Simulation summary

PbYAgS₂Se in Cmcm, in the unit cell of BaYAgS₂Se by CAM-B3LYP → lowest optical phonon at the zone centre (negative if imaginary) -65.44 cm⁻¹
boron sulfide (B₂S₃) in Cmc2₁, uniaxial strain ε = +1% along [100] by SevenNet-0 (machine-learned potential) → volume 16 Å³ per atom; vs observed: unstrained B2S3 (P21/c): volume = 20.04 Å³/atom (diffraction)
ordered CaS₀.₇₅Se₀.₂₅ in P4/mmm, at 1.5 GPa by TM → volume 23 Å³ per atom
ordered In₀.₂Al₀.₈P in Cm by HSE06 → longitudinal speed of sound in a polycrystal 7.146 km/s, transverse speed of sound in a polycrystal 4.027 km/s, elastic Debye temperature 480.2 K
InGaSTe₂ in Cc, (001) in-plane biaxial strain of -1% by GGA-PBEsol → volume 30 Å³ per atom
Li2MgBr4 in Cmmm, +2.25% shear strain between [100] and [001] by r²SCAN → energy relative to the unstrained cell 0.391 meV/atom, shear stress 0.235 GPa
AgInAu2Sn2 in R3m by GGA-PBEsol → lowest optical phonon at the zone centre (negative if imaginary) 25.04 cm⁻¹, resistivity from phonons at 300 K (in the basal plane) 12.59 μΩ cm, resistivity from phonons at 300 K (along c) 13.50 μΩ cm, electron-phonon coupling constant λ 0.442, electrons' mean free path at 300 K 11.23 nm
hcp aluminum by vdW-DF-C09 → volume 17 Å³ per atom; vs observed: Al (Fm-3m): volume = 16.41 Å³/atom (diffraction)
FeZn₂Cu in P4/mmm by HSE06 → bulk modulus 108 GPa
InHgBi₂P₂ in Pm, in the unit cell of InHgBi₂As₂ by r2SCAN+SOC → calculated band gap 0.0 eV
CaAgSb in P6₃mc by GGA-PBEsol → shear modulus (Hill average) 33.07 GPa, Young's modulus (Hill average) 83.44 GPa, elastic constant C11 114.8 GPa, elastic constant C12 57.75 GPa, elastic constant C13 29.85 GPa, elastic constant C33 79.28 GPa
NaBaAgVSe₄ in I4̄ by vdW-DF-cx → density of states within about 0.2 eV of the Fermi level 0.458 states/eV per atom, spin polarisation near the Fermi level 99.96 %, largest spin moment on one atom 1.069 μB
Cs₂NaTaTe₂Se₂ in C2 by SCAN → volume 39 Å³ per atom
KLi₂F₃ in Immm by PET-MAD-S 1.6 (machine-learned potential) → lowest optical phonon at the zone centre (negative if imaginary) 133.9 cm⁻¹
BaMgAg₂In₂ in P3̄m1 by r2SCAN+SOC → formation energy -0.3 eV per atom
TaMo₇ in P4/mmm by HSE06 → bulk modulus 279 GPa
KNaLiAlH₆ in F4̄3m by GGA-PBEsol → hole mass (harmonic mean over directions) 0.573 m_e, shear modulus (Hill average) 29.11 GPa, Young's modulus (Hill average) 67.93 GPa, highest zone-centre vibration of the computed cell 1547 cm⁻¹, Poisson's ratio (Hill average) 0.167, longitudinal speed of sound in a polycrystal 6.740 km/s
AuAgCu₂ in P4/mmm by HSE06 → bulk modulus 121 GPa
MgHg₂SSe₂ in Cmc2₁ by r²SCAN → volume 27 Å³ per atom
La₃AuS₆ in P1̄, (001) in-plane biaxial strain of -3.6% by r²SCAN → energy relative to the unstrained cell 22.77 meV/atom, mean in-plane stress, positive in tension -3.972 GPa
CoIrNi2Cu8 in I4/mmm by AM05 (remark: doubtful) → spin polarisation near the Fermi level -23.10 %
SrCaBr2 in R-3m by HSE06 → density of states within about 0.2 eV of the Fermi level 0.358 states/eV per atom, mean Fermi velocity 4.324 10⁵ m/s
Na₃HF₂ in Immm, uniaxial strain ε = +1.6% along [001] by GGA-PBEsol → lowest optical phonon at the zone centre (negative if imaginary) 146.5 cm⁻¹, mean electronic relative permittivity 2.231, long-wavelength refractive index (mean over directions) 1.494
TaMoSe₂Te₂ in P3m1, (0001) in-plane biaxial strain of -1.6% by BEEF-vdW → density of states within about 0.2 eV of the Fermi level 0.521 states/eV per atom, energy relative to the unstrained cell 6.929 meV/atom, mean in-plane stress, positive in tension -2.626 GPa
ordered ZnS₀.₆₂₅Te₀.₃₇₅ in P3m1 by M06-HF → calculated smallest direct gap 6.342 eV
inverse Heusler Ti₂CoSi by PBEsol+SOC → density of states within about 0.2 eV of the Fermi level 0.362 states/eV per atom, largest spin moment on one atom 1.381 μB, largest orbital moment on one atom, in size 0.003 μB
ordered CdBr₀.₂₅Cl₁.₇₅ in Pm by HSE06+D3(BJ) → calculated band gap 4.4 eV
NS₂O in P1̄, at 2 GPa by r2SCAN+D3(BJ) → volume 16 Å³ per atom
Bi₂InTeSe₃Cl in Cm by GGA-PBEsol → transverse speed of sound in a polycrystal 1.409 km/s, elastic Debye temperature 154.8 K
Ca₂Co₂AgAuGe₄ in C222 by optB86b-vdW (remark: not the ground state) → calculated band gap 0.0 eV
Mg₃ZnSe₃Te in Pm by GGA-PBEsol → bulk modulus 48 GPa
T2-MgAl₂C₂ in P3̄m1 by r²SCAN → lattice constant a 3.369 Å, lattice constant c 5.772 Å, density 2.993 g/cm³, mean distance to the nearest neighbour 2.099 Å; vs observed: a = 3.377 Å